DFT results

FeSi-type OsSi / r²SCAN / Poisson's ratio (Hill average) 0.332
TiAlN2 (I-42d) / PBEsol / density 3.807 g/cm³ / mean distance to the nearest neighbour 1.921 Å / lattice constant a 4.510 Å / lattice constant c 8.824 Å / mean distance from the Ti site to its 4 nearest neighbours 1.977 Å
zinc-blende Si0.5Ge0.5 / PBE / energy relative to the R-3m structure 8.11 meV/atom
tetragonal NaScN2I2 (P4/mbm) / optB86b-vdW / density of states within about 0.4 eV of the Fermi level 0.370 states/eV per atom
AlCu2InO4 (P-3m1), on the lattice of ScCu2InO4 / PBE / elastic constant C33 293.4 GPa / elastic constant C44 30.08 GPa / Poisson's ratio (Hill average) 0.335 / longitudinal speed of sound in a polycrystal 5.119 km/s / transverse speed of sound in a polycrystal 2.551 km/s / elastic Debye temperature 356.9 K
AlB3N2P2 (R3m) / PBE / volume 10.1 Å³ per atom
trigonal In2GaSeS3 (P3m1), at 4.5 GPa / PBE+D3(BJ) / lattice constant a 3.826 Å / lattice constant c 12.41 Å / density 5.011 g/cm³ / mean distance to the nearest neighbour 2.441 Å / shortest distance from In to its first shell of neighbours 2.492 Å / longest distance from In to its first shell of neighbours 2.736 Å
rhombohedral Y2Sc3N5 (R-3m), under uniaxial strain of -3% in the [0001] direction / PBEsol / energy relative to the unstrained cell 12.49 meV/atom / uniaxial stress, positive in tension -10.42 GPa
BaPI (Cc), +2.4% biaxial strain in the (100) plane, other dimensions held / PBEsol / energy relative to the unstrained cell 6.731 meV/atom / mean in-plane stress, positive in tension 1.246 GPa
AgHF2 (R-3m) / SevenNet-0 (machine-learned potential) / bulk modulus 36 GPa
monoclinic Sb4P3I3 (Pm), at 4 GPa / PBEsol / density of states within about 0.4 eV of the Fermi level 0.257 states/eV per atom
monoclinic ordered Cd0.25Zn0.75S0.75Te0.125Se0.125 (Pm), (100) in-plane biaxial strain of +1% / LDA / hole mass (harmonic mean over directions) 0.271 m_e
zircon-type ScPO4 (I41/amd), -0.75% uniaxial strain along [110] / PBEsol / volume 10.4 Å³ per atom; vs experimental value: unstrained ScPO4 (I41/amd): volume = 10.43 Å³/atom (diffraction)
rock-salt MgSe, (111) in-plane biaxial strain of +1.2% / r²SCAN / calculated band gap 2.36 eV; vs experimental value: unstrained MgSe (zinc blende, F-43m): band gap = 4.05 eV (300 K)
TiGeS2Se2, two-dimensional (2D) nanosheet, cell parameters taken from SnGeS2Se2 / MS2 / work function 6.37 eV
tetrataenite (FeNi), (001) in-plane biaxial strain of -1% / PET-OMat-S (machine-learned potential) / energy relative to the unstrained cell 1.611 meV/atom / mean in-plane stress, positive in tension -2.351 GPa
orthorhombic CaSbCl (Fmmm) / PET-MAD-S 1.6 (machine-learned potential) / lowest optical phonon at the zone centre (negative if imaginary) 51.01 cm⁻¹
orthorhombic Al2B2N3As (Pmm2) / AM05 (remark: doubtful) / hole mass (harmonic mean over directions) 0.396 m_e
monoclinic InScO3 (Cm) / SevenNet-l3i5+D3(BJ) (machine-learned potential) / shear modulus (Hill average) 39.43 GPa / Young's modulus (Hill average) 108.1 GPa / Poisson's ratio (Hill average) 0.370 / longitudinal speed of sound in a polycrystal 5.960 km/s / transverse speed of sound in a polycrystal 2.704 km/s / elastic Debye temperature 388.1 K
tetragonal ordered PbHf0.5Zr0.5O3 (P4/mmm) / PBEsol / volume 14.1 Å³ per atom
trigonal ordered Mg0.25Cd0.5Zn0.25O (P3m1) / PBE (remark: doubtful: the gap is so narrow that the bands may be inverted) / electron effective mass 0.10 electron masses
trigonal ordered Cd0.5Hg0.5S0.5Se0.5 (P3m1) / PBE / volume 28.4 Å³ per atom
rhombohedral Au3Cu3Sn2 (R-3m) / PBEsol / density of states within about 0.2 eV of the Fermi level 0.266 states/eV per atom
tetragonal SrPd2BiP (I4mm) / PBEsol / formation energy -0.68 eV per atom
tetragonal InH2F (P4/mmm), under uniaxial strain of -0.75% in the [001] direction / optB86b-vdW / density of states within about 0.2 eV of the Fermi level 0.066 states/eV per atom
orthorhombic CsFeS2 (Immm), under uniaxial strain of +0.5% in the [010] direction / PBEsol / magnetic moment 0.00 μB per atom
ilmenite-type MnGeO3 (R-3), -3.6% uniaxial strain along [0001], other dimensions held / PBEsol (remark: doubtful: differences from other cells or methods may come from unequal k-meshes, smearings or other settings) / largest spin moment on one atom 3.915 μB; vs experimental value: unstrained MnGeO3 (R-3): ordered moment = 4.6 μB (for Mn, 4.2 K, time-of-flight neutron powder diffraction)
HfSiO4 (Cmmm), on the lattice of TiSiO4 / PBE0 / calculated band gap 4.18 eV; vs experimental value: unstrained HfSiO4 (amorphous): band gap = 6.0 eV
TaWMoS6, two-dimensional (2D) nanosheet, isotropic in-plane strain of -1.2% / rev-vdW-DF2 / work function 5.93 eV
anatase TiO2 (I4_1/amd) / MACE-MPA-0 (machine-learned potential) / energy relative to the rutile structure -29.34 meV/atom
monoclinic ZnN2H4S (P2_1) / PBEsol / calculated band gap 3.06 eV
monoclinic ordered In0.25Ga0.5Al0.25Sb (Pm) / mBJ / electron effective mass 0.04 electron masses